Crystal	Symmetry	System	Theory	Remark	Result	experiment
tetragonal WO3 (tungstic oxide)	P-421m, no. 113	-1.5% isotropic strain within the (100) plane	r2SCAN	-	volume 13.7 Å³/atom	unstrained WO3 (P21/c): volume 13.24 Å³/atom (diffraction)
orthorhombic FeMg2	Cmcm, no. 63	-	r2SCAN	-	net moment 0.84 μB/atom	-
Ti3TaN	Pm-3m	-	LDA (VWN)+SOC	-	density of states within about 0.2 eV of the Fermi level 0.603 states/eV per atom	-
K2AgAuTe2	P-6m2	-	optB88-vdW	without LO-TO splitting	top optical phonon 142 cm-1	-
tetragonal Nb3Zn2In	P4/mmm, no. 123	-	r2SCAN-L	-	density of states within about 0.2 eV of the Fermi level 0.498 states/eV per atom	-
monoclinic TaNb2Mo3	P2/m, no. 10	-	HSEsol	-	density of states within about 0.4 eV of the Fermi level 0.594 states/eV per atom	-
orthorhombic Pt2AlGe	Pmc21, no. 26	-	r2SCAN	-	energy of formation -0.77 eV/atom	-
orthorhombic In2TlAl2Sb5	Imm2, no. 44	pressure: 6 GPa	r2SCAN	-	computed smallest direct gap 0.853 eV	-